Simulation summary

Task: estimate the PBEsol result for MgScZr2 (Pmm2).
Answer: bulk modulus B0 66 GPa

Task: estimate the PBEsol result for Hf2Zr3In (P4/mmm).
Answer: electronic density of states near the Fermi level (within about 0.2 eV) 1.196 states/eV per atom, Hill-averaged shear modulus GH 42.57 GPa, aggregate Young's modulus Y (VRH) 111.8 GPa, C11 169.7 GPa, C12 40.78 GPa and C13 84.25 GPa

Task: estimate the PET-OMAD-S (machine-learned potential) result for ordered Ga0.5Al0.5Sb (R3m) (remark: without LO-TO splitting).
Answer: top zone-centre optical mode 315 1/cm

Task: estimate the LDA result for ordered In0.5Ga0.5Sb0.75As0.25 (P3m1) (+3% biaxial strain in the (0001) plane).
Answer: electronic density of states near the Fermi level (within about 0.2 eV) 0.093 states/eV per atom, strain energy per atom 16.67 meV atom⁻¹ and half-trace of the in-plane stress tensor (compression negative) 2.885 GPa

Task: estimate the MACE-MPA-0 (machine-learned potential) result for Mn2Co3RuSn2 (Fmmm).
Answer: transverse wave speed cT in a polycrystalline solid 2.937 km/s and Debye temperature from elastic constants 405.1 K

Q: What does HSE06 give for Sc3Se2S2 (C2/m)?
A: The E_form is -2.06 eV per atom.

Task: estimate the HSE06 result for ScInS2 (R-3m).
Answer: calculated energy band gap 0.83 eV

Q: What does HSE06 give for Si2GeC (Cm)?
A: The electronic density of states near the Fermi level (within about 0.2 eV) is 0.256 states/eV per atom and the average Fermi velocity is 9.509 10⁵ m/s.

Task: estimate the PBEsol+DMFT result for L12 Ni3Ge.
Answer: highest long-lived on-site d-electron moment in the paramagnetic (PM) phase 0.085 μB, largest instantaneous d-shell moment m_inst 1.005 μB and quasiparticle mass enhancement factor m*/mb 1.560

Q: What does BLYP+D3 give for magnesium oxide (MgO) (P4_2/mnm) (-0.5% uniaxial strain along [110])?
A: The strain energy per atom is 0.139 meV atom⁻¹ and the axial stress under uniaxial loading (tensile positive) is -0.689 GPa.

Task: estimate the r2SCAN result for ordered In0.5Ga0.5As (Cm).
Answer: E_form -0.41 eV per atom

Q: What does r2SCAN give for CsRbI2 (P4/mmm)?
A: The lowest ω_opt(Γ) (< 0 if imaginary) is 39.89 1/cm.

Q: What does PBEsol give for HfNbBN (R3m) (remark: without LO-TO splitting)?
A: The top zone-centre optical mode is 701 1/cm.

Task: estimate the PBEsol result for RuPdSi (F-43m).
Answer: bulk modulus B0 215 GPa

Q: What does HSE06 give for WPtAgAl (F-43m)?
A: The bulk modulus B0 is 199 GPa.

Experiment gives Li3VO4 (Pmn21) an optical gap of 3.87 eV (single crystal, UV-visible transmission edge).
Q: What does DSH give for lithium orthovanadate (Li3VO4) (I-42m)?
A: The calculated energy band gap is 8.03 eV.